Simulation summary

## columbite-(Mn) (manganese niobate)
HSEsol results
static dielectric constant: 22
lab value: static permittivity 22.4 (ceramic, microwave frequency)

## columbite cobalt niobate
hybrid DFT (HSE06) results
static dielectric constant: 24
lab value: static permittivity 20.5 (ceramic, microwave frequency)

## Sr2YNbO6 [P21/c]
r2SCAN+D3 results
static dielectric constant: 29
lab value: static permittivity 32 (ceramic, microwave frequency)

## monoclinic neodymium dititanate [#4]
DFT (PBEsol) results
static dielectric constant: 37
lab value: static permittivity 36.5 (ceramic, at 9.1 GHz)

## Li2GeO3 [Cmc21]
DFT (PBE) results
static dielectric constant: 7
lab value: static permittivity 9.5

## kyawthuite (bismuth antimonate) [#15]
revPBE+D3 results
static dielectric constant: 24
lab value: static permittivity 19.3 (powder, microwave dielectric measurement)

## Ca2InNbO6 [P21/c]
DFT (r2SCAN) results
static dielectric constant: 27
lab value: Ca(In0.5Nb0.5)O3 (alloy, perovskite): static permittivity 30 (ceramic, microwave frequency)

## Ag6Mo10O33 [P-1]
r2SCAN+rVV10 results
static dielectric constant: 16
lab value: static permittivity 14 (ceramic, microwave frequency, sintered at 500 °C)

## geikielite (magnesium titanate)
HSEsol results
static dielectric constant: 17
lab value: static permittivity 17

## Cu3CdTi4O12 [Im-3]
HSE06+D3 results
static dielectric constant: 138

## diopside (calcium magnesium metasilicate) [#15]
revPBE results
static dielectric constant: 9
lab value: static permittivity 8.02 (diopside, 298 K)

## B1 lead selenide
DFT (PBE) results
static dielectric constant: 370
lab value: static permittivity 280 (halite)

## cubic sodium molybdate
r2SCAN+D3 results
static dielectric constant: 6
lab value: static permittivity 4.1 (α, ceramic, at 13.394 GHz, sintered at 660 °C)

## rocksalt sodium chloride [#225]
PBE+D3 results
static dielectric constant: 6
lab value: static permittivity 5.9 (halite, 100 Hz to 10 MHz)

## double perovskite barium zinc tungstate
revPBE+D3 results
static dielectric constant: 34
lab value: static permittivity 29.1 (ceramic, at 6.8 GHz, sintered at 1330 C)

## zincblende silicon carbide
PBE+D3 results
static dielectric constant: 10
lab value: static permittivity 9.7 (3C, 298 K)

## chalcopyrite zinc germanium phosphide
PBE0 results
static dielectric constant: 11
lab value: static permittivity 11.48 (chalcopyrite)

## Sr5Nb4O15 [P-3c1]
r2SCAN+D3 results
static dielectric constant: 55
lab value: static permittivity 45.2 (powder, microwave dielectric resonator)

## perovskite strontium germanate
r2SCAN+D3 results
static dielectric constant: 19
lab value: static permittivity 100 (perovskite, approximate, powdered compact, capacitance at 100 kHz, decompressed high-pressure phase, far-IR reflectivity and capacitance)

## orthorhombic potassium perchlorate
r2SCAN0 results
static dielectric constant: 6
lab value: static permittivity 5.9 (orthorhombic)

## B1 lithium fluoride
RPBE results
static dielectric constant: 14
lab value: static permittivity 9 (cubic)

## scheelite-type lead molybdate
r2SCAN+D3 results
remark: D3 may have made this false
static dielectric constant: 25
lab value: static permittivity 40.6 (tetragonal, along c)

## zinc aluminate spinel
r2SCAN+D3 results
static dielectric constant: 8
lab value: static permittivity 8.5 (ceramic, at 12.3 GHz)

## aragonite calcium carbonate
PBE0 results
static dielectric constant: 10
lab value: static permittivity 8.67 (aragonite, at 1 MHz)

## stibiocolumbite (NbSbO4)
DFT (r2SCAN) results
remark: with the DFT code's ε∞
static dielectric constant: 63